As measured, BiAsO4 (I41/a) has a volume of 12.58 Å³/atom (diffraction). BiAsO4 in I41/a was studied in SCAN+rVV10, where its volume equals 12.6 Å³/atom. Measurements on AgGaSe2 (I-42d) find a volume of 24.42 Å³/atom (diffraction). silver selenogallate in Pmn2<sub>1</sub> was studied in PBEsol, where its volume equals 24.6 Å³/atom. Within PBEsol, BaIrSiO<sub>6</sub> in P312 (+2% uniaxial strain along [11-20]) (remark: doubtful) is found to have an energy relative to the unstrained cell of 1.782 meV/atom and a uniaxial stress, positive in tension of 2.271 GPa. CaPt<sub>3</sub>B in P4mm was studied in AM05, where its density of states within about 0.2 eV of the Fermi level equals 0.331 states/eV per atom. Within r2SCAN, Ba3Sr4O7 in Immm (-3.6% uniaxial strain along [001]) (remark: without LO-TO splitting) is found to have a top optical phonon of 450 cm-1. Within r²SCAN+D3(BJ), Hf<sub>3</sub>S<sub>3</sub>Se<sub>2</sub>Te in P3m1 is found to have a lowest optical phonon at the zone centre (negative if imaginary) of 17.63 cm⁻¹. Hg<sub>3</sub>NI<sub>3</sub> in Pm was studied in HSE06, where its lowest optical phonon at the zone centre (negative if imaginary) equals 14.39 cm⁻¹. Within r2SCAN, Ir<sub>2</sub>Ni<sub>4</sub>In<sub>2</sub>BC in I4/mmm is found to have a density of states within about 0.4 eV of the Fermi level of 0.488 states/eV per atom, a highest zone-centre vibration of the computed cell of 853.3 cm⁻¹ and an energy of mixing from IrNi2InB and IrNi2InC in the P4/mmm structure of 1.442 meV/atom. Within PBEsol, TaMoPt2Al4 in Pmmm (remark: without LO-TO splitting) is found to have a top optical phonon of 379 cm-1. Within LDA, Cr<sub>2</sub>Tl in I4/mmm (remark: without LO-TO splitting) is found to have a top optical phonon of 340 cm-1. ordered Cs<sub>0.5</sub>Rb<sub>0.5</sub>S in Imm2 was studied in r2SCAN (remark: doubtful), where its hole mass (harmonic mean over directions) equals 2.623 m_e. Pt4Si3Ge5 in P-43m was studied in SevenNet-l3i5 (machine-learned potential), where its energy of formation equals -0.38 eV/atom. Within PBEsol, Lu<sub>3</sub>InS<sub>6</sub> in R3 is found to have an energy of formation of -1.66 eV/atom. ordered Sn<sub>0.25</sub>Si<sub>0.75</sub> in P-6m2 was studied in PBEsol, where its lowest optical phonon at the zone centre (negative if imaginary) equals 46.98 cm⁻¹. Sn<sub>3</sub>WSSe<sub>7</sub> in Pm was studied in r²SCAN+rVV10, where its density equals 6.248 g/cm³, its mean distance to the nearest neighbour equals 2.601 Å, its lattice constant a equals 6.559 Å, its lattice constant b equals 3.661 Å, its lattice constant c equals 12.65 Å and its β of the conventional cell equals 100.4 °. titanium(III) nitride in P-62m was studied in r2SCAN (remark: without LO-TO splitting), where its top optical phonon equals 713 cm-1. dimolybdenum trioxide in R-3c was studied in r2SCAN, where its lowest optical phonon at the zone centre (negative if imaginary) equals 237.0 cm⁻¹. In experiments on unstrained ScCuO2 (R-3m), the volume is 12.75 Å³/atom (diffraction). delafossite ScCuO2 in R-3m (-1.6% uniaxial strain along [1-100]) was studied in r²SCAN+D3(BJ)-ATM, where its volume equals 12.5 Å³/atom. Within r²SCAN+D3(BJ), Freon 12 in Fdd2 is found to have a longest distance from F to its first shell of neighbours of 1.335 Å. Measurements on CdO (Fm-3m) find a volume of 12.95 Å³/atom (diffraction). Within r²SCAN+D3(BJ), CdO in Pm-3m is found to have a volume of 12.0 Å³/atom. CoPtCu10 in C2/m was studied in WC, where its density of states within about 0.4 eV of the Fermi level equals 0.576 states/eV per atom, its spin polarisation near the Fermi level equals -42.33 % and its largest spin moment on one atom equals 1.402 μB. Within mTASK, Ru<sub>3</sub>RhSn<sub>8</sub> in P422 (+2% biaxial strain in the (100) plane, other dimensions held) is found to have a density of states within about 0.4 eV of the Fermi level of 0.493 states/eV per atom. ordered Sn<sub>0.5</sub>Ge<sub>0.5</sub>Pb<sub>2</sub> in P3m1 was studied in PBEsol, where its bulk modulus equals 35 GPa. HfCoCuSi<sub>2</sub> in I-4m2 was studied in PBEsol, where its volume equals 13.4 Å³/atom.